First-principles data

NiCuAg3 (space group Cm)
functional: DFT (r2SCAN)
volume: 15 Å³/atom

rutile SnO2 (space group P4_2/mnm)
functional: DFT (LDA)
volume: 12 Å³/atom
observed: volume 11.91 Å³/atom (diffraction)

ordered BeZn1.5Cd0.5SeTe2 (space group C2), -2% uniaxial strain along [100]
functional: DFT-PBEsol
volume: 25 Å³/atom

ScIrCoGa (space group F-43m)
functional: DFT-PBEsol
volume: 14 Å³/atom